PBE0@PBE gives a two-dimensional crystal of 2H-stannic sulfide (space group P-3m1) (layer count 3) a theoretical electronic band gap of 2.80 eV. Measurements on SnS2 (P-3m1) find a band gap of 2.27 eV (monolayer).
HSE06@PBE predicts that a two-dimensional crystal of HgI2-type zinc(II) chloride (layer count 3) has a theoretical electronic band gap of 5.43 eV.
HSE06 predicts that the (11-20) face of In3GaN3As (space group P3m1) (8.9 Å thick layer) (remark: doubtful: the gap is so narrow that the bands may be crossed or inverted) has a theoretical electronic band gap of 0.13 eV.
optB88-vdW predicts that the (001) face of CaAgZn (space group C2/m) (10.6 Å thick layer) has a theoretical electronic band gap of 0.00 eV.
HSEsol predicts that Pb3S2Se (space group Immm) has a theoretical electronic band gap of 0.62 eV.
GGA-PBE predicts that the (100) face of WVO4 (space group Cmmm) (10.0 Å thick layer) has a theoretical electronic band gap of 0.00 eV.
HSE06@PBE predicts that AgP2SbSe6 (space group C2) has a theoretical electronic band gap of 1.62 eV.
HSE06@PBE predicts that InGaN2 (space group Cm) has a theoretical electronic band gap of 1.52 eV. In the lab, In0.5Ga0.5N (alloy, wurtzite, P63mc) shows a band gap of 1.75 eV (film, 295 K, optical absorption).
HSE06@PBE gives YInSSe2 (space group R3m) a theoretical electronic band gap of 2.04 eV.
HSE06 gives B3 aluminum monophosphide a theoretical electronic band gap of 2.29 eV. As measured, it has a band gap of 2.45 eV (300 K, indirect absorption edge).
revPBE gives Ta2O5 (space group Pbam) a theoretical electronic band gap of 2.99 eV. Experiment gives Ta2O5 (phase not stated) a band gap of 4.0 eV (n-type).
GGA-PBE gives the (11-20) surface of CdZnSeTe (space group R3m) (8.8 Å film) a theoretical electronic band gap of 1.44 eV.
LDA gives the (110) face of nickel monosilicide (space group Pmmn) (11.0 Å thick layer) a theoretical electronic band gap of 0.00 eV. Experimentally, bulk NiSi (Pnma) has a band gap of 0 eV (a metal, no gap).
GGA-PBEsol gives Al2CO (space group R3m) a theoretical electronic band gap of 0.00 eV.
optB88-vdW gives a thin film exposing the (110) face of cobalt disilicide (~9 Å thick, outermost Si replaced by Mo) a theoretical electronic band gap of 0.00 eV.
WC gives body-centered cubic strontium a theoretical electronic band gap of 0.00 eV. Experimentally, Sr (fcc, Fm-3m) has a band gap of 0 eV (a metal, no gap).
GGA-PBEsol gives GaAl2P3 (space group Imm2) a theoretical electronic band gap of 1.46 eV.
HSE06@PBE gives a two-dimensional crystal of InGaSeTe (space group Cm) (1L) a theoretical electronic band gap of 1.96 eV.
GGA-PBEsol gives a two-dimensional crystal of TaWTe3S a theoretical electronic band gap of 0.00 eV.
HSE06@PBE predicts that the (110) face of cubic cadmium(II) telluride (6.9 Å thick layer) has a theoretical electronic band gap of 2.21 eV. In experiments on bulk CdTe (F-43m), the band gap is 1.47 eV (300 K).
GGA-PBEsol gives WMoO6 (space group P2_1) a theoretical electronic band gap of 1.31 eV.
WC gives V2AlB2 (space group Cmmm) a theoretical electronic band gap of 0.00 eV.
HSE06@PBE gives orthorhombic GeS (space group Pnma) a theoretical electronic band gap of 1.91 eV. When it is measured, the band gap is 1.8 eV (orthorhombic).
HSE06 gives a two-dimensional crystal of HfSTe a theoretical electronic band gap of 0.33 eV.
WC gives MgSnGeSiN4 (space group P1) a theoretical electronic band gap of 1.56 eV.
SCAN gives a sheet of delta-GaSe (space group P63mc) (2 layers) a theoretical electronic band gap of 1.87 eV. Experiment gives GaSe (P63mc) a band gap of 2.3 eV (film, 3 layers, 77 K, scanning tunnelling spectroscopy).
GGA-PBEsol gives the (0001) face of Fe2Ni (space group P-3m1) (9.7 Å thick layer) a theoretical electronic band gap of 0.00 eV.
r²SCAN predicts that Ga5P2As2Sb (space group Imm2) has a theoretical electronic band gap of 0.89 eV.
r2SCAN+D3(BJ) predicts that a two-dimensional crystal of In3Ga3Se5Te (space group Cm) (1L) has a theoretical electronic band gap of 2.08 eV.
r²SCAN predicts that chalcopyrite AISe (space group I-42d) has a theoretical electronic band gap of 0.39 eV. In experiments on AgInSe2 (I-42d), the band gap is 1.24 eV (chalcopyrite).
r²SCAN predicts that the (010) face of Zr2CSi (space group Pmc2_1) (15.1 Å thick layer) has a theoretical electronic band gap of 0.00 eV.
LDA predicts that the (001) surface of RbF (space group Fm-3m) (5.5 Å film) has a theoretical electronic band gap of 5.02 eV. Experimentally, bulk RbF (NaCl structure, Fm-3m) has a band gap of 10.3 eV.